Formula, Symmetry, Theory, Result, measured
A15 Nb3Ir, -, r2SCAN+D4, volume per atom 17.0 Å3/atom, volume = 16.89 Å³/atom (diffraction)
chalcopyrite ZnSnAs2, I-42d, HSE06+D3, a-axis lattice constant 5.799 Å; c 11.621 Å, "a = 5.852, c = 11.705 Å (tetragonal)"
zinc aluminate spinel, "Fd-3m, No. 227", "PBEsol, at 300 K with vibrations, on the crystal relaxed again in that", volume per atom 9.6 Å3/atom, volume = 9.44 Å³/atom (diffraction)
Ru2TiSi, Fm-3m, B3LYP, enthalpy of formation -1.04 eV/atom, -